{"formula": "S₄Si₃", "sg": "P2₁2₁2₁, no. 19", "xc": "r2SCAN+rVV10", "calculated E_gap [eV]": 2.9}
{"formula": "Ti2FeCo2Sb3", "sg": "P3m1", "case": "double counting: fixed, kelvin: 600", "xc": "r2SCAN+DMFT at 600 K with a fixed double counting", "minimum of the magnetic-ion character at the VBM and at the CBM (DMFT, 0 if gapless or if the gap is set by a wide band) [%]": 0.00}
{"formula": "LiSiBO4", "sg": "R3", "xc": "evGW0", "calculated E_gap [eV]": 10.2}
{"formula": "Cs2Ag4CdFe6F26", "sg": "C2/m", "xc": "r2SCAN meta-GGA", "bulk elastic modulus [GPa]": 44}
{"formula": "AuCa₄Sb₃", "sg": "Pnma, no. 62", "xc": "r2SCAN meta-GGA", "crystal density [g cm⁻³]": 5.03, "energy relative to competing phases [meV/atom]": 56, "cohesive energy Ec [eV atom⁻¹]": 3.49}
{"formula": "N₆Ta₃Ti", "sg": "Ia3̄, no. 206", "xc": "r2SCAN meta-GGA", "magnetic moment [μB/atom]": 0.1}
{"formula": "O₆Rh₂W(211) surface", "sg": "P4₂/mnm, no. 136", "xc": "r2SCAN+rVV10", "surface energy σ [J/m²]": 1.9}
{"formula": "Bi₂Fe₂O₅", "sg": "I4/mmm, no. 139", "xc": "r2SCAN+U+rVV10", "magnetic moment [μB/atom]": 0.0}
{"formula": "Al₂Ir(110) surface", "sg": "Fm3̄m, no. 225", "xc": "r2SCAN meta-GGA", "workfunction [eV]": 4.5}
{"formula": "C₂ReW", "sg": "P6₃/mmc, no. 194", "xc": "r2SCAN meta-GGA", "shear modulus of elasticity [GPa]": 315, "elastic modulus (E) [GPa]": 754}
{"formula": "NbSbSe₄", "sg": "P6̄m2, no. 187", "xc": "r2SCAN+rVV10", "remark": "the magnetic order is undecided", "magnetic moment [μB/atom]": 0.2}
{"formula": "Mg3Pd5Ti3O19", "sg": "P-1", "xc": "r2SCAN+U", "enthalpy of formation [eV atom⁻¹]": -1.8}
{"formula": "HfMo2Mn", "sg": "Cm", "xc": "r2SCAN meta-GGA", "magnetic moment [μB/atom]": 0.0}
{"formula": "antiperovskite AlCFe₃", "xc": "GGA-PBEsol", "bulk elastic modulus [GPa]": 241}
{"formula": "MnRhCuAl2", "sg": "I4mm", "xc": "r2SCAN meta-GGA", "remark": "the magnetic order is undecided", "largest site-resolved magnetic moment [μ_B]": 3.64, "spontaneous magnetization [T]": 0.00, "magnitude of the spin polarization at the Fermi level [%]": 0.00, "magnetic energy difference ΔE = E_other − EFM (lowest-energy other order) [meV per magnetic atom]": -3}
{"formula": "GeNb₃V₂", "sg": "C2, no. 5", "xc": "r2SCAN meta-GGA", "crystal density [g cm⁻³]": 7.89, "energy relative to competing phases [meV/atom]": 39, "cohesive energy Ec [eV atom⁻¹]": 5.67, "density of states at the Fermi energy [per eV per atom]": 1.01}
{"formula": "GaMoN₅Zr₂", "sg": "I4̄m2, no. 119", "xc": "r2SCAN meta-GGA", "crystal density [g cm⁻³]": 6.26, "energy relative to competing phases [meV/atom]": 256, "cohesive energy Ec [eV atom⁻¹]": 5.84, "density of states at the Fermi energy [per eV per atom]": 0.22}
{"formula": "SeO2", "sg": "P42/mbc", "case": "no spin", "expt.": "SeO2 (P42/mbc): volume = 14.75 Å³/atom (286 K, diffraction)", "xc": "r2SCAN+rVV10", "volume [Å^3/atom]": 14}
{"formula": "AlN", "sg": "Fm-3m", "expt.": "AlN (hexagonal, P63mc): formation enthalpy = -318 kJ/mol (298 K)", "xc": "GGA-PBEsol", "enthalpy of formation [eV atom⁻¹]": -1.4}
{"formula": "Cl₂Mn₂Te(001) surface", "sg": "I4̄m2, no. 119", "xc": "r2SCAN+rVV10", "IP [eV]": 5.9}
{"formula": "Pd2InSi", "sg": "P21/m", "xc": "r2SCAN meta-GGA", "enthalpy of formation [eV atom⁻¹]": -0.5}
{"formula": "CaRuSb₂Te₆", "sg": "Pmn2₁, no. 31", "xc": "r2SCAN meta-GGA", "crystal density [g cm⁻³]": 6.09, "energy relative to competing phases [meV/atom]": 85, "cohesive energy Ec [eV atom⁻¹]": 3.19, "density of states at the Fermi energy [per eV per atom]": 0.17}
{"formula": "CoNi5Ga3GeAs2", "sg": "Pmn21", "xc": "r2SCAN meta-GGA", "remark": "the magnetic order is undecided", "largest site-resolved magnetic moment [μ_B]": 0.45, "spontaneous magnetization [T]": 0.03, "magnitude of the spin polarization at the Fermi level [%]": 3, "magnetic energy difference ΔE = E_other − EFM (lowest-energy other order) [meV per magnetic atom]": 2.7}
{"formula": "AsAuC", "sg": "P1̄, no. 2", "xc": "r2SCAN+rVV10", "crystal density [g cm⁻³]": 9.14, "energy relative to competing phases [meV/atom]": 71, "cohesive energy Ec [eV atom⁻¹]": 4.80, "density of states at the Fermi energy [per eV per atom]": 0.18}